Calculated properties

| formula | space group | functional | compression modulus [GPa] | observed |
|---|---|---|---|---|
| CaDy2ThS6 | P21/m | DFT (r2SCAN) | 78 | - |
| scheelite-type hafnium orthosilicate | #88 | r2SCAN+rVV10 | 263 | - |
| hexagonal BeCuLa3S6 | #173 | DFT (r2SCAN) | 53 | - |
| orthorhombic TbBS3 | #33 | DFT (r2SCAN) | 62 | - |
| wurtzite magnesium selenide | #186 | DFT (r2SCAN) | 50 | MgSe (Fm-3m): bulk modulus = 62.8 GPa (powder, energy-dispersive X-ray diffraction under pressure) |
| orthorhombic AcSi2P2N7 | #31 | DFT (r2SCAN) | 99 | - |
| trigonal Ga5Ni4Sb | #156 | DFT (r2SCAN) | 133 | - |
| cubic tin(II) fluoride | #225 | DFT (r2SCAN) | 79 | SnF2 (monoclinic, C2/c): bulk modulus = 17.19 GPa (single crystal, 293 K, adiabatic, Hill average of single-crystal constants, ultrasonic pulse) |
| cubic rubidium auride | #225 | DFT (r2SCAN) | 12 | - |
| orthorhombic Be2ZnO3 | #36 | DFT (r2SCAN) | 197 | - |
| hexagonal ZrHfO2 | #174 | DFT (r2SCAN) | 220 | - |
| trigonal B4AsP3 | #156 | DFT (r2SCAN) | 162 | - |
| trigonal ZnMg2O3 | #164 | DFT (r2SCAN) | 175 | - |
| Lu2O2S | P63/mmc | DFT (r2SCAN) | 138 | - |
| trigonal Al2GaCu2 | #164 | DFT (r2SCAN) | 111 | - |
| brown phase CuNd2BaO5 | - | DFT (r2SCAN) | 134 | - |
| beta-calcium tetraborate | - | DFT (r2SCAN) | 144 | - |
| monoclinic GaGe14VO32 | #8 | r2SCAN+rVV10 | 245 | - |
| zuktamrurite (iron diphosphide) | - | DFT (r2SCAN) | 188 | - |
| tetragonal LiB2PS2 | #119 | r2SCAN+rVV10 | 96 | - |
| trigonal PtMg2F2 | #164 | DFT (r2SCAN) | 49 | - |